When CuRu₂ (space group Fm-3m, cubic) (on the lattice of Al2Cu) is calculated with PET-OMat-S (machine-learned potential) (remark: without LO-TO splitting), the top optical phonon is 255 cm-1. We ran MACE-MPA-0 (machine-learned potential) on O₇Pb₃Ti₂ (space group I4/mmm, tetragonal) (remark: without LO-TO splitting) and found that its top optical phonon is 629 cm-1. When C₂ILu₃ (space group P-3m1, trigonal) is calculated with PBE (remark: without LO-TO splitting), the top optical phonon is 521 cm-1. When zinc germanium nitride (space group R3m, rhombohedral) is calculated with PBE (remark: without LO-TO splitting), the top optical phonon is 743 cm-1. In experiments on ZnGeN2 (Pna21), the highest zone-centre phonon is 785.9 cm⁻¹ (single crystal, polarized micro-Raman). We ran PET-MAD-S 1.6 (machine-learned potential) on InAlSb2 (space group P-4m2) (remark: without LO-TO splitting) and found that its top optical phonon is 308 cm-1. We ran r²SCAN on ordered Ge₀.₂₅Si₀.₇₅ (space group C2/m, monoclinic) (at 4 GPa) (remark: without LO-TO splitting) and found that its top optical phonon is 531 cm-1. As measured, Ge0.25Si0.75 (diamond-type random alloy, Fd-3m) has a highest zone-centre phonon of 502 cm⁻¹ (film, 300 K, Raman scattering). When CuILuN (space group P3m1, trigonal) is calculated with PBE (remark: without LO-TO splitting), the top optical phonon is 555 cm-1. We ran LDA on GeSi₂ (space group Imm2, orthorhombic) (+0.8% biaxial strain in the (001) plane) (remark: without LO-TO splitting) and found that its top optical phonon is 484 cm-1.